| compound | space group | case | theory | remark | result | experimental value |
|---|---|---|---|---|---|---|
| tetragonal Ga2Se2Te | #109 | -1% biaxial strain in the (100) plane | DFT (PBEsol) | - | directional harmonic mean hole mass ⟨1/mh*⟩⁻¹ 0.362 m₀; ΔE vs. the undeformed cell 1.138 meV atom⁻¹; mean biaxial stress (tension positive) -0.532 GPa | - |
| monoclinic BaSeCl | #12 | - | SevenNet-l3i5 (machine-learned potential) | - | ΔEf -1.96 eV atom⁻¹ | - |
| tetragonal MgSc2Fe | #123 | +1% biaxial strain in the (001) plane | DFT (LDA) | - | V/N 18.4 A^3/atom | - |
| hexagonal CeNiAl | #189 | on the lattice of CeNiCd | SG4 | doubtful: the average over energy may be far from the value at the Fermi level itself, and can even change the other way | electronic density of states near the Fermi level (within about 0.2 eV) 1.992 states/eV per atom | - |
| rhombohedral MgScInSiO6 | #146 | on the lattice of MgAlInSiO6 | BEEF-vdW | doubtful | directional harmonic mean hole mass ⟨1/mh*⟩⁻¹ 3.149 m₀ | - |
| CrRh4RuAl2 | P4/mmm | - | DFT (PBEsol) | - | electronic density of states near the Fermi level (within about 0.2 eV) 0.771 states/eV per atom; spin polarization P close to the Fermi level -3.17 %; largest on-site spin moment 2.064 μ_B; magneto-crystalline anisotropy energy per atom (positive values indicate an easy axis) -0.036 meV atom⁻¹; Ku -0.433 MJ/m³; local orbital moment on the most magnetic species 0.008 μ_B | - |
| Mn3B4 | Immm | - | DFT (r2SCAN) | - | net magnetization 0.94 Bohr magnetons per atom | - |
| trigonal Co2Al3 | #164 | - | rMS-RPBEl | - | V/N 13.5 A^3/atom | - |
| tetragonal TiNb4C4 | #87 | -2% uniaxial strain along [110] | TPSS | - | calculated energy band gap 0.00 eV | - |
| tetragonal AgLiIn2Te4 | #82 | - | PET-OMat-S+D3(BJ) (machine-learned potential) | - | GH 10.34 GPa; polycrystalline Young's modulus (Hill) 28.06 GPa; elastic stiffness coefficient c11 39.97 GPa; elastic stiffness coefficient c12 28.67 GPa; elastic stiffness coefficient c13 29.05 GPa; elastic stiffness coefficient c33 41.61 GPa | - |
| tetragonal U2N2Te | #139 | - | BEEF-vdW | - | electronic density of states near the Fermi level (within about 0.2 eV) 1.196 states/eV per atom; spin polarization P close to the Fermi level 99.91 %; largest on-site spin moment 1.953 μ_B | - |
| cubic NaBiTa2O6 | #225 | - | DFT (PBEsol) | - | electronic density of states near the Fermi level (within about 0.2 eV) 0.350 states/eV per atom | - |
| cubic palladium monotelluride | #216 | - | optB88-vdW | - | aggregate shear-wave velocity VS 0.465 km/s; Debye temperature ΘD from the average sound velocity 51.83 K | PdTe (NiAs-type hexagonal, P63/mmc): Debye temperature 213 K (single crystal, calorimetric, low-temperature specific heat) |
| cubic V6NiGe | #200 | - | SevenNet-l3i5 (machine-learned potential) | - | softest optical mode frequency at q = 0 (negative if unstable) 134.4 cm⁻¹ | - |
| cubic CaLu2O4 | #227 | - | TPSS | - | calculated energy band gap 3.82 eV | - |
| tetragonal WCo3Si5 | #119 | - | DFT (r2SCAN) | - | D_calc 7.036 g cm⁻³; mean distance to the closest neighbouring atom 2.326 Å; unit-cell edge length a 3.805 Å; cell length c 16.33 Å; mean W-site bond distance (CN = 4) 2.342 Å | - |
| cubic PbTiO3 | Pm-3m | - | DFT (LDA) | - | absorption edge at α = 10 μm⁻¹ 2.559 eV; spectral reflectance at 589 nm 30.29 %; index of refraction at 589 nm 3.448; k at 589 nm 0.029; index of refraction at 193 nm 2.345; k at 193 nm 2.354 | PbTiO3 (P4mm): refractive index 2.668 (ceramic, at 633 nm, 300 K, ellipsometry) |
| Cr2TaMoC4 | Pmm2 | Pmm2 order with 67% unlike pairs | DFT (r2SCAN) | - | unit-cell edge length a 2.853 Å; b 5.487 Å; cell length c 4.947 Å; D_calc 9.198 g cm⁻³; mean distance to the closest neighbouring atom 2.093 Å | - |
| tetragonal NpNi2Ge2 | #123 | +1.5% uniaxial strain along [001], other dimensions held | hybrid DFT (HSE06) | - | calculated energy band gap 0.00 eV | - |
| Zr4N5 | I4/m | - | DFT (PBEsol) | - | ΔEf -1.74 eV atom⁻¹ | - |
| Au3VTe4 | P-42m | - | optB88-vdW | doubtful: it includes the strain energy of another functional's geometry | ΔEf -0.01 eV atom⁻¹ | - |
| trigonal Sn2Sb2Te5 | #164 | - | LAK | doubtful: the gap is so narrow that the bands may be inverted | directional harmonic mean hole mass ⟨1/mh*⟩⁻¹ 0.083 m₀ | - |
| monoclinic Rh2Pt4In7Sn | #6 | +1.6% uniaxial strain along [100] | HSE12 | - | calculated energy band gap 0.00 eV | - |
| hexagonal NbMoSeTe3 | #187 | - | rev-vdW-DF2 | - | electronic density of states near the Fermi level (within about 0.4 eV) 0.541 states/eV per atom | - |